Computed values

Formula  Symmetry  System  Method  Remark  Result  experiment
Cs$_{2}$LiInCl$_{6}$  Fm$\bar{3}$m  on the lattice of Cs2LiFeCl6  r²SCAN  -  average nearest-neighbor distance ⟨d$_{NN}$⟩ 2.733 Å; ⟨d$_{NN}$⟩ (In site, 6-fold coordination) 2.518 Å  -
ramsdellite titanium dioxide  Pnma  -1.5% uniaxial strain along [010]  PET-OMAD-S (machine-learned potential)  -  E(ε) − E(0) 2.604 meV/atom; uniaxial stress (tension positive) -5.002 GPa  -
K$_{2}$PdSe$_{2}$  Cmc2$_{1}$  -  r²SCAN  doubtful  harmonic mean of the directional hole effective masses 1.550 m_e  -
Ge$_{5}$SiC$_{4}$  Imm2  at 6 GPa  GFN1-xTB (tight binding)  -  DOS within ~0.2 eV of E$_{F}$ 0.192 states/eV per atom  -
TaAg$_{3}$Al$_{2}$  P6$_{3}$/mmc  on the lattice of TaCu3Al2  PBEsol  -  DOS within ~0.4 eV of E$_{F}$ 0.398 states/eV per atom  -
HfS$_{2}$Br$_{2}$  C2/m  +4.5% biaxial strain in the (001) plane, other dimensions held  r²SCAN+D3(BJ)  -  average in-plane stress (tensile positive) 3.797 GPa  -
AgSn2InTe4  P2/m  -  LAK  -  DOS within ~0.2 eV of E$_{F}$ 0.386 states/eV per atom  -
CaAuBi  P6$_{3}$mc  +3% biaxial strain in the (0001) plane  LAK  -  DOS within ~0.2 eV of E$_{F}$ 0.156 states/eV per atom; E(ε) − E(0) 15.27 meV/atom; average in-plane stress (tensile positive) 2.718 GPa  -
Ba$_{3}$Nb$_{2}$SnO$_{9}$  P$\bar{3}$m1  +2% biaxial strain in the (10-10) plane  r²SCAN  -  mean atomic volume 14.3 Å³/atom  -
CsTaCl$_{3}$  P6$_{3}$/mmc  -  HLE17  doubtful: a missing or small moment may come from starting with too little spin, or none  theoretical E$_{gap}$ 0.00 eV  -
CaF2  Fm-3m  -  HSE06  -  mean atomic volume 13.6 Å³/atom  volume = 13.50 Å³/atom (100 K, diffraction)
InTa3Bi5  P6/mmm  on the lattice of InTi3Bi5  r²SCAN  -  average nearest-neighbor distance ⟨d$_{NN}$⟩ 3.050 Å; ⟨d$_{NN}$⟩ (Ta site, 10-fold coordination) 2.933 Å  -